At the HSEsol level, SnCd2HgS4 in I-4 shows a calculated energy band gap of 1.47 eV. At the DFT (PBEsol) level, the (100) facet of TaNi5 in C2/m, no. 12 (t_film = 11.4 Å) shows a calculated energy band gap of 0.00 eV. According to hybrid DFT (HSE06), Sc3CuO in Cmcm, no. 63 has a calculated energy band gap of 0.00 eV. At the r²SCAN+SOC level, the (11-20) facet of Ga3B2NP4 in R3m, no. 160 (t_film = 3.4 Å) shows a calculated energy band gap of 2.11 eV. At the hybrid DFT (HSE06) level, the (100) facet of YNbN2 in Pnma, no. 62 (t_film = 8.4 Å) shows a calculated energy band gap of 0.36 eV. As measured, bulk Cr2B (Fddd) has a band gap of 0 eV (a metal, no gap). According to hybrid DFT (HSE06), the (010) facet of orthorhombic Cr2B (t_film = 7.3 Å) has a calculated energy band gap of 0.00 eV. According to DFT (PBEsol), the (110) facet of Ti2VSn in P4/mmm, no. 123 (t_film = 7.0 Å) has a calculated energy band gap of 0.00 eV. According to DFT (r2SCAN), MgAlInTe4 in Ama2, no. 40 has a calculated energy band gap of 1.44 eV.